Within r2SCAN meta-GGA, rhombohedral scandium rhodium oxide (ScRhO3) (space group R3c) is found to have a computed direct gap Eg^dir of 1.64 eV.
The (101) surface of TaCuSi (space group Pnma) was studied in r2SCAN meta-GGA, where its work function φ equals 4.88 eV.
Within r2SCAN meta-GGA, a (0001)-oriented surface of ilmenite-type zinc metatitanate is found to have an IP of 6.59 eV.
monoclinic cobalt nickel phosphide (CoNiP4) (space group P2/m) was studied in r2SCAN meta-GGA, where its net spin moment equals 0.00 μB per atom.
Within Boltzmann equation in PET-MAD, on a structure that the potential relaxed and DFT didn't, tetragonal cadmium indium tin phosphide (CdIn2SnP4) (space group P-42m) (temperature: 300) is found to have an average κL at 300 K (MLIP, BTE) of 27.82 W m-1 K-1, a lattice thermal conductivity along the most conductive direction at 300 K from the Boltzmann transport equation with a machine-learned potential of 28.69 W m-1 K-1, a lattice thermal conductivity along the least conductive direction at 300 K (BTE, machine-learned potential) of 27.39 W m-1 K-1, a lattice thermal conductivity anisotropy ratio κ_max/κ_min at 300 K (BTE, machine-learned potential) of 1.05, a mean phonon thermal conductivity κph at 300 K for isotopically pure material (Boltzmann transport, machine-learned force field) of 29.45 W m-1 K-1 and an average fractional linewidth Γ/ω at T = 300 K from the phonon BTE with an ML potential of 0.38 %.
hexagonal S8Te6W7 (space group P-6) was studied in r2SCAN with independent particles and HSE06's gap, at long wavelengths, where its zero-frequency birefringence at the independent-particle level equals 0.689 and its independent-particle refractive index in the long-wavelength limit equals 3.57.
Within r2SCAN+U, orthorhombic thallium lead vanadium oxide (Tl2PbVO4) (space group Pnma) (remark: the magnetic order is undecided) is found to have a net spin moment of 0.12 μB per atom.
Within r2SCAN meta-GGA, tetragonal intermetallic Zr2PdPtSn2 (space group P-4m2) is found to have a calculated density of 9.27 g/cc, a formation energy with respect to competing phases of 1 meV atom⁻¹ and an energy of cohesion of 5.60 eV/atom.
trigonal calcium magnesium telluride (CaMgTe2) (space group P-3m1) was studied in r2SCAN+rVV10, where its formation energy equals -1.45 eV/atom.
tetragonal intermetallic BaCd2InSn (space group P4/nmm) was studied in r2SCAN meta-GGA, where its computed band gap equals 0.00 eV.
tetragonal intermetallic BaMnSnBi (space group I4/mmm) was studied in r2SCAN+rVV10, where its average volume per atom equals 31.7 Å3/atom.
Within r2SCAN meta-GGA, cubic zirconium nickel antimonide (Zr3Ni3Sb4) (space group I-43d) is found to have a calculated density of 8.28 g/cc, a formation energy with respect to competing phases of 16 meV atom⁻¹ and an energy of cohesion of 4.84 eV/atom.
Within r2SCAN meta-GGA, tetragonal intermetallic Ca7ZrIrZn (space group P4/nmm) is found to have an average volume per atom of 34.9 Å3/atom.
Within r2SCAN+rVV10, tetragonal copper manganese aluminum telluride (Cu4Mn13Al11Te32) (space group P-4) is found to have a fully quasi-harmonic mean linear thermal expansivity at T = 300 K computed with r2SCAN of 6.4 10⁻⁶/K and a fraction of the positive contribution to thermal expansion canceled by modes with negative Grüneisen parameters at 300 K (dispersion-corrected r2SCAN) of 30 %.
CdSb2 (space group I4122) (temperature: 600, bands: hse06) was studied in Boltzmann transport with scattering in proportion to the density of states (r2SCAN's bands fitted to HSE06's, with spin-orbit coupling), where its Seebeck coefficient α (no doping, 600 K, 1/τ ∝ DOS) equals -306 uV/K.
Within r2SCAN meta-GGA, orthorhombic As10P2Ru4Th (space group Pmmm) is found to have a modulus of elasticity in shear of 101 GPa and a modulus of elasticity of 245 GPa.
monoclinic B5O26P6PtV (space group P2) (temperature: 300) was studied in r2SCAN meta-GGA, where its phonon thermal conductivity along the c axis at 300 K from r2SCAN Boltzmann transport calculations equals 16.96 W m-1 K-1.
Within DFT (PBEsol), tetragonal zirconium palladium antimonide (Zr4Pd5Sb5) (space group I-4) is found to have a logarithmic average phonon frequency ω_log of 15.4 meV and a λ × mean-squared phonon energy of 74 meV².
Within r2SCAN+U, calcite-type vanadium borate (space group R-3c) is found to have a maximum local moment m_max of 1.61 μB, a saturation magnetization of 0.52 T and an energy of the lowest non-ferromagnetic order relative to the ferromagnetic state of 7 meV per magnetic atom. Experimentally, VBO3 (R-3c) has a saturation moment per atom of 0.362 μB (single crystal, static magnetisation).
tetragonal lithium mercury indium telluride (LiHg2InTe4) (space group I-4) (temperature: 600, bands: hse06, carriers: holes, doping: 19) was studied in strained cells' stresses (r2SCAN), where its input longitudinal modulus for the AMSET calculation equals 50 GPa.
Within r2SCAN meta-GGA, rhombohedral sodium molybdenum sulfide (NaMo6S8) (space group R-3) is found to have a net spin moment of 0.00 μB per atom.
Within r2SCAN meta-GGA, triclinic yttrium zirconium oxide (Y4Zr3O12) (space group P-1) is found to have a computed direct gap Eg^dir of 4.86 eV.
Within r2SCAN meta-GGA, tetragonal intermetallic TiPt5Hg2 (space group P4/mmm) is found to have a bulk modulus B0 of 192 GPa.
Within r2SCAN0, Rb3ReO5 (space group P2/c) is found to have a computed band gap of 5.40 eV.
rhombohedral yttrium indium telluride (YInTe2) (space group R-3m) was studied in r2SCAN meta-GGA, where its modulus of elasticity in shear equals 21 GPa and its modulus of elasticity equals 51 GPa.
Within r2SCAN meta-GGA, a (10-11)-oriented surface of hexagonal intermetallic Tb2Fe3Al (space group P6_3/mmc) is found to have a surface energy of 1.53 J m-2.
Within r2SCAN+rVV10, Cs2SnTe3 (space group P21/c) is found to have a calculated density of 4.59 g/cc, a formation energy with respect to competing phases of 12 meV atom⁻¹ and an energy of cohesion of 2.96 eV/atom.
Within r2SCAN+rVV10, tetragonal gallium tin telluride (Ga2SnTe) (space group I-42d) is found to have an average volume per atom of 29.5 Å3/atom.
Within r2SCAN meta-GGA, LiIr2Sn3 (space group P63/mmc) is found to have a bulk modulus B0 of 137 GPa.
Within HSE06 hybrid DFT, orthorhombic magnesium niobium oxide (MgNb2O4) (space group Pnnm) is found to have an ε∞ of 8.08, a min. optical phonon freq. (Γ point) of 79 1/cm and a highest zone-centre phonon wavenumber with the longitudinal-optical (LO) correction of 755 1/cm.
orthorhombic actinium tantalum oxide (AcTa2O6) (space group Pmma) was studied in r2SCAN+rVV10, where its net spin moment equals 0.00 μB per atom.
Within r2SCAN+rVV10, a (100)-oriented surface of cubic cadmium telluride (CdTe3) (space group Im-3m) is found to have a work function φ of 5.24 eV.